SiGe3S4Se4 (Imm2) was studied in rVV10, where its electron effective mass m* equals 0.19 m_0. Within r²SCAN, NaLi2ScP2 (sodium lithium scandium phosphide) (P-3m1) is found to have a Γ-point frequency of the computational cell's topmost phonon branch of 494.2 1/cm. Within r²SCAN, Hf3Sb (Pm-3n) is found to have an electronic DOS in a window of about ±0.2 eV centered on the Fermi energy of 1.111 states/eV per atom. rock salt calcium oxide (Fm-3m) (-1.5% uniaxial deformation along [110]) was studied in rigid-ion Morse (force field), where its cell volume per atom equals 13.5 Å³ per atom. In the lab, unstrained CaO (Fm-3m) shows a volume of 13.91 Å³/atom (diffraction). B1 tantalum carbide (biaxial ε_∥ = -1.6%, (110) plane) was studied in GGA-PBEsol, where its λ_ep equals 0.728 and its conduction-electron mean free path at 300 K equals 5.193 nm. As measured, unstrained TaC (Fm-3m) has an electron–phonon coupling constant of 0.62. Within AM05, gamma′-trinickel aluminide (Pm-3m) is found to have a lowest q = 0 optical phonon frequency ν_opt (minus sign if imaginary) of 216.1 1/cm. Within r²SCAN, SrCdH2O2F2 (Pm) (remark: doubtful) is found to have a direction-averaged hole mass m_h (harmonic mean) of 2.873 m_0. Within r²SCAN, ordered Si0.5Ge0.25Sn0.25 (P3m1) (remark: without LO-TO splitting) is found to have an ω_max(Γ) of 454 1/cm. Within r²SCAN, CoPt5Cu6 intermetallic (P-62m) (remark: doubtful) is found to have a ΔE_f of -0.11 eV per atom. TiTaC2 (titanium tantalum carbide) (P-3m1) was studied in r2SCAN+rVV10, where its calculated band gap equals 0.00 eV. Within RPA@r2SCAN, TiRu2 intermetallic (Fd-3m) is found to have a ΔE_f of -0.11 eV per atom. YNi2Ga (P63/mmc) was studied in r²SCAN, where its cell volume per atom equals 16.3 Å³ per atom. Within GGA-PBEsol, Ta2Nb2Pt (Cm) (+1.2% uniaxial strain along [010]) is found to have a cell volume per atom of 17.1 Å³ per atom. Within HSE, Hg2Cd2Se3Te (Pm) (-0.75% biaxial strain in the (100) plane) is found to have a calculated minimum vertical band gap of 0.330 eV. Within BLYP, Mg2SnGeO6 (R3) is found to have a cell volume per atom of 11.5 Å³ per atom. NaTiFeBiO6 (R3) was studied in OFR2, where its net spin moment equals 0.31 μ_B/atom. Within LDA, H4GeNCl3 (R3) is found to have a lowest q = 0 optical phonon frequency ν_opt (minus sign if imaginary) of 59.64 1/cm. Within LDA, La3In2Ge (lanthanum indium germanide) (P-3m1) is found to have an electronic DOS in a window of about ±0.2 eV centered on the Fermi energy of 0.507 states/eV per atom. Within r²SCAN, YSc2Al6 intermetallic (P6/mmm) is found to have a cell volume per atom of 19.2 Å³ per atom. Ba3HfZr2O9 (barium hafnium zirconium oxide) (P-3m1) was studied in HSE, where its calculated band gap equals 4.85 eV. YCuIn intermetallic (C2/m) was studied in r²SCAN, where its electronic DOS in a window of about ±0.2 eV centered on the Fermi energy equals 0.511 states/eV per atom, its direction-averaged Drude plasma frequency equals 3.959 eV and its orientationally averaged ρλ figure of merit equals 16.79 10⁻¹⁶ Ω m². Within HSEsol, ZrSn2S5Se (P3m1) is found to have a calculated band gap of 1.11 eV. Ba3In2O6 (I4/mmm) was studied in MS1, where its calculated minimum vertical band gap equals 1.789 eV. CaPdO3 (Cmcm) was studied in evGW@r2SCAN, where its calculated band gap equals 2.73 eV.